ScRuC2 (space group P4/nmm) | HISS | theoretical band gap 0.00 eV
tetragonal Y4Rh3Pt (space group #123) | PBEsol | density of states within about 0.4 eV of the Fermi level 0.488 states/eV per atom
monoclinic lutetium pyrosilicate (space group #14) | PBEsol | elastic Debye temperature 477.1 K
monoclinic Fe2PtCo6 (space group #12) | MACE-MPA-0 (machine-learned potential) | volume 11.8 Å³/atom
tetragonal Ta4W5 (space group #139) | PET-OMAD-S (machine-learned potential) | elastic constant C44 79.97 GPa | Poisson's ratio (Hill average) 0.349 | longitudinal speed of sound in a polycrystal 4.327 km/s | transverse speed of sound in a polycrystal 2.082 km/s | elastic Debye temperature 273.8 K
rhombohedral ordered Cd0.5Hg0.5S0.25Te0.75 (space group #160) | Stillinger-Weber (force field) | bulk modulus 47 GPa
rhombohedral bismuth indate (space group #161) | r2SCAN | volume 14.5 Å³/atom [experimental value: BiInO3 (Pna21): volume 13.99 Å³/atom (diffraction)]
trigonal CuPd6AuSn4(10-10) (space group #164), 3.9 Å film | PBEsol | density of states within about 0.2 eV of the Fermi level 0.459 states/eV per atom
tetragonal FeAlSi (space group #107), neutral Fe monovacancy, 27-atom cell | r2SCAN | density of states within about 0.4 eV of the Fermi level 0.197 states/eV per atom | spin polarisation near the Fermi level 66.36 % | net spin moment of the cell 7.001 μB | largest spin moment on one atom 1.301 μB
orthorhombic CaSn2O3 (space group #62), sheet, 1 layer | rVV10 | theoretical smallest direct gap 2.260 eV
CuAu5Sn4, (110) film, about 12 Å thick, with In for the outermost Sn | HSE06 | density of states within about 0.2 eV of the Fermi level 0.333 states/eV per atom
tetragonal HfTa4Si3(101) (space group #140), 4.5 Å film | r2SCAN | density of states within about 0.2 eV of the Fermi level 0.576 states/eV per atom